4H-GeC (P63mc) by GFN1-xTB (tight binding) → atomic volume 12.4 Å³/atom
MoZrC₂ (P4/mmm, No. 123) by MS2 → calculated band gap 0.00 eV
AlGa₂As₃ (P6₃mc, No. 186) by r²SCAN → directional harmonic mean hole mass ⟨1/mh*⟩⁻¹ 0.189 m0
rock-salt TiN (Fm-3m) by LDA → mean density of states in a window of roughly ±0.2 eV centred on EF 0.390 states/eV per atom, average vF 7.505 10⁵ m/s
alpha-AlLiO₂ (R3̄m, No. 166), (0001) in-plane biaxial strain of -1.2% by GGA-PBEsol → strain along the (0001) plane normal 0.295 %
SnPt2Se6, sheet, +2% biaxial strain in its plane by GGA-PBE → VBM depth below vacuum 5.54 eV
ordered Hf₀.₂₅Ti₀.₇₅O₂ (C2/m, No. 12), (100) in-plane biaxial strain of +2% by GGA-PBEsol → direction-averaged in-plane stress σip (positive for tension) 6.550 GPa
W₄V₃N₇ (P3m1, No. 156), +0.8% uniaxial strain parallel to [0001] by r²SCAN → mean transverse strain ε_trans -0.171 %
TaSi₂ (Fm3̄m, No. 225) by GGA-PBEsol → atomic volume 17.9 Å³/atom [experimental value: TaSi2 (P6422): volume = 14.47 Å³/atom (diffraction)]
Ag₂Co₂MnMg (P2₁/m, No. 11) by GGA-PBEsol → minimum first-shell distance around Mg 2.563 Å, longest Mg bond length in the first coordination shell 2.762 Å
WTaS₂Se₂ (P6̄m2, No. 187) by vdW-DF-cx → atomic volume 19.7 Å³/atom
ordered Mg₀.₂₅Zn₀.₇₅O (P3m1, No. 156), (0001) in-plane biaxial strain of +0.8% by PBEsol+D3 → me* 0.21 m0